Computed values

Q: What does r²SCAN give for orthorhombic Li2MgCl4 (#65)?
A: The average volume per atom is 19.2 Å³/atom.

Task: estimate the r²SCAN result for hexagonal Mo4NiGaC2 (#187).
Answer: average volume per atom 12.9 Å³/atom

Q: What does PET-OMAD-S (machine-learned potential) give for WTi2Si2C5 (R3m) (at 10 GPa)?
A: The average volume per atom is 11.3 Å³/atom.

Task: estimate the PBEsol result for cubic WSi (#198) (+1.5% axial strain in the [111] direction).
Answer: average volume per atom 14.4 Å³/atom

Q: What does OFR2 give for tetragonal SrLa2S2F4 (#139)?
A: The average volume per atom is 17.6 Å³/atom.

Task: estimate the MACE-MPA-0 (machine-learned potential) result for orthorhombic RhPd3 (#59).
Answer: average volume per atom 15.2 Å³/atom

Q: What does rVV10 give for triclinic C10H6N2O4 (#2) (under 1.5 GPa pressure)?
A: The average volume per atom is 9.1 Å³/atom.
Experimentally, C10H6N2O4 (P-1) at ambient pressure has a volume of 10.78 Å³/atom (diffraction).

Task: estimate the r²SCAN result for orthorhombic Ag2SbGaTe4 (#42).
Answer: average volume per atom 32.5 Å³/atom